Calculated properties

Compound  Symmetry  System  Theory  Result  expt.
MoW4Ta  P-3m1, no. 164  -  r²SCAN  resistivity ρ at 300 K 4.4 μΩ cm  -
ReBi2CuO6  C2/m, no. 12  -  PET-OMat-S (machine-learned potential)  volume 13.7 Å³ per atom  -
M'-LuTaO4  P2/c  -  LDA  formation enthalpy -3.63 eV atom⁻¹  -
antiperovskite PbCa3O  Pm-3m, no. 221  -  r²SCAN  Γ-point frequency of the computational cell's topmost phonon branch 344.4 1/cm  -
Au3AgZn4  R-3m  +3.38% shear strain between [0001] and [11-20]  r²SCAN  lowest zone-center optical phonon frequency (negative if imaginary) 37.05 1/cm  -
LuBaO6Br  P312, no. 149  pressure: 3 GPa  HSE  theoretical band gap 2.99 eV  -
HfBaSe3  R-3c, no. 167  -  MACE-MPA-0 (machine-learned potential)  formation enthalpy -1.61 eV atom⁻¹  -
RhPS  P2_13, no. 198  at the lattice parameters of RhPSe  LAK  theoretical band gap 1.68 eV  -
Mg2HgZn5Se8  P3m1  on the lattice of Mg2HgZn5S8  HSE  theoretical E_g^dir 1.917 eV  -
Sc4NiMg3  Im-3m, no. 229  -  BEEF-vdW  volume 21.1 Å³ per atom  -
CdSn3O4  Pmm2  -  rVV10  volume 18.3 Å³ per atom  -
V3C4  Immm  on the lattice of V3B4  r²SCAN  N(E) within ~0.2 eV of E_F 0.478 states/eV per atom  -
CuAl4Si  I41/amd  -  r²SCAN  formation enthalpy -0.04 eV atom⁻¹  -
In2NaKI3Br  Pm, no. 6  -  GGA-PBEsol  formation enthalpy -1.05 eV atom⁻¹  -
SnAl2ZnAs4  I-42m, no. 121  -  r²SCAN50  theoretical E_g^dir 3.759 eV  -
rock salt TiN  Fm-3m, no. 225  -  MEAM (force field)  volume 9.6 Å³ per atom  volume 9.49 Å³/atom (diffraction)
ZnPt2In  Pmm2  -  BLYP  volume 17.7 Å³ per atom  -
CdI2-type SnSe2  -  +2.25% uniaxial deformation along [1-100]  HSE12  theoretical band gap 1.41 eV  unstrained SnSe2 (P-3m1): band gap 1.0 eV
GeS2  P3121  -1.5% biaxial strain in the (0001) plane  HSE06+BSE  binding energy of the first direct exciton 0.334 eV; photon energy of the first optically allowed exciton resonance 2.770 eV; 589 nm refractive index with excitonic contributions included 2.813  unstrained GeS2 (amorphous): refractive index 2.2 (at 589 nm)
Cd2BeSe3  P3m1, no. 156  -  LDA (VWN)  average electron effective mass 0.09 m₀  -
SbAsO4  I4_1/a, no. 88  -  LDA  formation enthalpy -1.47 eV atom⁻¹  -
PbCs2F6  P-3m1, no. 164  pressure: 3 GPa  HSE  theoretical band gap 5.93 eV  -
HfSc2In  P4/mmm, no. 123  -  MS1  volume 22.8 Å³ per atom  -
Cu2ZnSnS4  P-42m  -3.6% biaxial strain in the (001) plane, other dimensions held  HSE  theoretical band gap 1.26 eV  -